{"formula": "AlB4N5", "sg": "#82", "case": "+1.5% [001] uniaxial strain", "xc": "hybrid DFT (HSE06)", "mean atomic volume [Å^3/atom]": 7}
{"formula": "Co3Sn2AgIn2", "sg": "#160", "xc": "PET-OMat-S (machine-learned potential)", "mean atomic volume [Å^3/atom]": 17}
{"formula": "ordered PtS0.2Se1.6Te0.2", "sg": "#156", "case": "+2% biaxial strain parallel to (0001)", "xc": "rev-vdW-DF2", "mean atomic volume [Å^3/atom]": 21}
{"formula": "B19 WIr", "case": "+1.2% [001] uniaxial strain", "expt.": "unstrained WIr (Pmma): volume = 14.78 Å³/atom (diffraction)", "xc": "DFT (r2SCAN)", "mean atomic volume [Å^3/atom]": 15}
{"formula": "InB3P3As", "sg": "Cm", "case": "+1% biaxial strain in the (001) plane", "xc": "DFT (PBEsol)", "mean atomic volume [Å^3/atom]": 15}
{"formula": "Zr2C", "sg": "#62", "xc": "DFT (r2SCAN)", "mean atomic volume [Å^3/atom]": 17}
{"formula": "Cu5AgNi2", "sg": "I4/mmm", "xc": "SevenNet-l3i5 (machine-learned potential)", "mean atomic volume [Å^3/atom]": 12}
{"formula": "Au2Ag3", "sg": "#166", "xc": "EAM (force field)", "mean atomic volume [Å^3/atom]": 17}
{"formula": "In2Al2STe3", "sg": "P3m1", "case": "-1% biaxial strain in the (0001) plane", "xc": "HSE06+D3", "mean atomic volume [Å^3/atom]": 31}
{"formula": "C6H8N2O2", "sg": "#14", "expt.": "volume = 9.13 Å³/atom (100 K, diffraction)", "xc": "rVV10", "mean atomic volume [Å^3/atom]": 8}
{"formula": "NbMoPt6", "sg": "#123", "xc": "MACE-MPA-0 (machine-learned potential)", "mean atomic volume [Å^3/atom]": 16}
{"formula": "BaZn2Si", "sg": "Pmmn", "xc": "BEEF-vdW", "mean atomic volume [Å^3/atom]": 23}
{"formula": "LuVN2", "sg": "#194", "xc": "PET-OMAD-S (machine-learned potential)", "mean atomic volume [Å^3/atom]": 10}
{"formula": "MgCuZn2O4", "sg": "#121", "case": "P = 2 GPa", "xc": "CHGNet 0.3.0 (machine-learned potential)", "mean atomic volume [Å^3/atom]": 12}
{"formula": "C6H2B2Cl2O4", "sg": "#2", "case": "P = 6 GPa", "expt.": "C6H2B2Cl2O4 (P-1) at ambient pressure: volume = 13.04 Å³/atom (100 K, diffraction)", "xc": "DFT (LDA)", "mean atomic volume [Å^3/atom]": 10}
{"formula": "ordered Mg0.2Cd0.8O", "sg": "#87", "xc": "MACE-MPA-0 (machine-learned potential)", "mean atomic volume [Å^3/atom]": 13}